When Ge substituting for Sb (site 2 of 2) in Al3AsSb2 [P3m1] (25% Ge) is calculated with GGA-PBEsol, the calculated highest occupied to lowest unoccupied eigenvalue gap is 0.000 eV. We ran GGA-PBEsol on AgLi2F6 [P42/mnm] (remark: doubtful) and found that its density of states within about 0.4 eV of the Fermi energy is 0.356 states/eV per atom. We ran revPBE+D3(BJ) on the neutral Al(Se) defect in a sheet of ordered AlSe0.5S0.5 (supercell of 36 atoms) and found that its calculated max. energy gap near EF is 0.969 eV and its calculated highest occupied to lowest unoccupied eigenvalue gap is 0.000 eV. When the (11-20) surface of LuY2Ni3Sb3 [P3m1] (9.0 Å film) is calculated with PET-OMat-S+D3(BJ) (machine-learned potential), the γ_surf is 1.66 J/m^2. When the B(Si) defect in alpha-cristobalite silicon dioxide [P43212] (25% B-doped) is calculated with GGA-PBEsol (remark: doubtful), the c lattice constant is 6.568 Å. We ran r2SCAN+rVV10 on ε-dititanium nitride(001) (thickness t = 6.0 Å) and found that its work function is 3.20 eV. We ran GGA-PBEsol on the neutral Al(Ti) defect (site 3 of 3) in Al8WTi3 [Amm2] (supercell of 36 atoms) and found that its density of states within about 0.4 eV of the Fermi energy is 0.522 states/eV per atom. We ran GGA-PBEsol on orthorhombic SnPd and found that its density of states within about 0.2 eV of the Fermi energy is 0.233 states/eV per atom. We ran HSE06@PBE on WMoZr2O10 [Cm] and found that its calculated max. energy gap near EF is 2.391 eV and its calculated highest occupied to lowest unoccupied eigenvalue gap is 2.391 eV. We ran GGA-PBE on Zn substituting for Si in cubic BaSi2 [P4132] (1 in 16) and found that its lattice constant a is 6.779 Å, its average distance from the impurity site to the 3 nearest atoms is 2.502 Å and its relative change in mean atomic volume is 0.411 %. We ran GGA-PBE on Cd3SSeTe [Imm2] and found that its bulk modulus is 44 GPa. When MoTaN2 [P-3m1] is calculated with WC, the density of states within about 0.2 eV of the Fermi energy is 0.396 states/eV per atom and the average Fermi velocity is 6.138 10⁵ m/s. When AlGaInScO6 [R3] is calculated with SevenNet-l3i5 (machine-learned potential), the elastic Debye temperature θD is 587.5 K. When cubic CsO4Cl(001) (thickness t = 12.1 Å) is calculated with GGA-PBEsol, the calculated min. direct gap is 5.411 eV. When BiRuY [F-43m] is calculated with TPSS, the density of states within about 0.4 eV of the Fermi energy is 1.130 states/eV per atom. When the (001) surface of HfZr2N3 [I4/mmm] (20.6 Å film) is calculated with r²SCAN, the calculated VBM–CBM gap is 0.00 eV. When Tl substituting for Ge in a sheet of GeSe (25% Tl) is calculated with PW91, the calculated max. energy gap near EF is 0.352 eV and the calculated highest occupied to lowest unoccupied eigenvalue gap is 0.000 eV. Measurements on SnO2 (Pa-3) find a bulk modulus of 252 GPa (powder, multi-anvil X-ray diffraction). We ran rigid-ion Morse (force field) on pyrite-type stannic oxide [Pa-3] and found that its bulk modulus is 230 GPa. We ran GGA-PBE on NiFe2 [P-3m1] and found that its density of states within about 0.2 eV of the Fermi energy is 1.220 states/eV per atom, its average Fermi velocity is 2.674 10⁵ m/s, its spin polarisation near the Fermi level is -67.79 % and its largest on-site spin moment is 2.545 Bohr magnetons. We ran GGA-PBEsol on Ga substituting for Al (next to 1 As and 3 P) in Al3P2As [C222] (1 in 12) and found that its calculated max. energy gap near EF is 1.216 eV and its calculated highest occupied to lowest unoccupied eigenvalue gap is 1.216 eV. When Re4Y2SiGeC2 [Amm2] is calculated with MACE-MPA-0 (machine-learned potential), the polycrystalline shear modulus in the Voigt-Reuss-Hill approximation is 55.26 GPa, the polycrystalline Young's modulus (Hill) is 150.1 GPa, the highest Gamma-point phonon wavenumber of the calculated cell is 854.2 cm-1, the Poisson's ratio νH in the Hill approximation is 0.358, the polycrystalline longitudinal sound velocity is 4.787 km/s and the polycrystalline transverse sound velocity is 2.252 km/s. When the (100) face of HfO2 (hafnia) [P42/nmc] (thickness t = 8.9 Å) is calculated with GGA-PBEsol, the γ_surf is 1.63 J/m^2. We ran r²SCAN on Ti5CN4 [C2/m] and found that its density of states within about 0.4 eV of the Fermi energy is 0.362 states/eV per atom. We ran GGA-PBE on ZrHfGe2O8 [C222] and found that its mean atomic volume is 12.7 Å^3/atom.